DFT results

## 3C-SiC, [110] axis strained uniaxially by +1.6%
rSCAN results
V/N: 10.4 Å³/atom
lab value: unstrained SiC (F-43m): volume = 10.35 Å³/atom (diffraction)

## breithauptite (NiSb), [0001] axis strained uniaxially by +3%
GGA-PBEsol results
V/N: 17.0 Å³/atom
lab value: unstrained NiSb (P63/mmc): volume = 17.28 Å³/atom (diffraction)

## AlB2-type TaB2 (P6/mmm), at 8 GPa
PET-OMAD-S (machine-learned potential) results
V/N: 8.8 Å³/atom
lab value: TaB2 (P6/mmm) at ambient pressure: volume = 8.90 Å³/atom (diffraction)

## MgAl2O4 spinel (Fd-3m, No. 227), at 3 GPa
rigid-ion Morse (force field) results
V/N: 9.3 Å³/atom
lab value: MgAl2O4 (Fd-3m) at ambient pressure: volume = 9.45 Å³/atom (diffraction)

## tetragonal SrC2, [110] axis strained uniaxially by -2%
GGA-PBE results
V/N: 19.0 Å³/atom
lab value: unstrained SrC2 (I4/mmm): volume = 19.09 Å³/atom (diffraction)

## fluorite-type CoSi2, at 10 GPa
MACE-MPA-0 (machine-learned potential) results
V/N: 12.4 Å³/atom
lab value: CoSi2 (Fm-3m) at ambient pressure: volume = 12.87 Å³/atom (diffraction)

## antiperovskite Sr3PbO (Pm-3m)
GGA-PBE results
V/N: 28.3 Å³/atom
lab value: volume = 27.32 Å³/atom (diffraction)

## rock-salt CaSe (Fm-3m), at 2 GPa
GGA-PBEsol results
V/N: 24.4 Å³/atom

## alpha-Ti (P63/mmc, No. 194), at 15 GPa
GFN1-xTB (tight binding) results
V/N: 16.8 Å³/atom
lab value: Ti (P63/mmc) at ambient pressure: volume = 17.64 Å³/atom (diffraction)

## ordered Ga0.5In0.5P (P3m1, No. 156)
PBEsol+D3(BJ) results
V/N: 22.3 Å³/atom

## Ni3Hf2S2 (nickel hafnium sulfide) (R-3m, No. 166)
GGA-PBEsol results
V/N: 14.2 Å³/atom

## Ag-Ru compound AgRu3 (I4/mmm, No. 139)
r²SCAN results
V/N: 14.3 Å³/atom

## ordered AlP0.25As0.75 (I-42m, No. 121)
GGA-PBE results
V/N: 22.9 Å³/atom

## D019 Ni3Sn
PET-OMat-S (machine-learned potential) results
V/N: 12.9 Å³/atom
lab value: volume = 12.89 Å³/atom (diffraction)

## Ba2InNbO6 (barium indium niobium oxide) (Fm-3m, No. 225)
SevenNet-l3i5 (machine-learned potential) results
V/N: 14.9 Å³/atom

## Ag (Fm-3m, No. 225)
LDA results
V/N: 16.0 Å³/atom
lab value: volume = 16.87 Å³/atom (diffraction)

## V3MoAl2N2 (vanadium molybdenum aluminum nitride) (P3m1, No. 156)
GGA-PBEsol results
V/N: 11.7 Å³/atom

## K4HBr3 (Pm-3m, No. 221)
GGA-PBEsol results
V/N: 33.5 Å³/atom

## CaBe2P2 (calcium beryllium phosphide) (P-3m1, No. 164)
GGA-PBEsol results
V/N: 15.6 Å³/atom

## fcc Cu, -2.25% biaxial strain parallel to (001)
r²SCAN results
V/N: 11.2 Å³/atom
lab value: unstrained Cu (Fm-3m): volume = 11.49 Å³/atom (180 K, diffraction)

## zinc blende ZnO
rigid-ion Morse (force field) results
V/N: 11.7 Å³/atom
lab value: ZnO (P63mc): volume = 11.90 Å³/atom (293 K, diffraction)

## rock salt ZrC (Fm-3m, No. 225)
GGA-PBEsol results
V/N: 12.7 Å³/atom
lab value: volume = 12.98 Å³/atom (298 K, diffraction)

## ordered Sc0.5Al0.5N (P3m1, No. 156)
RPBE results
V/N: 12.8 Å³/atom

## rock-salt SrS (Fm-3m), at 8 GPa
GGA-PBEsol results
V/N: 23.7 Å³/atom
lab value: SrS (Fm-3m) at ambient pressure: volume = 27.26 Å³/atom (diffraction)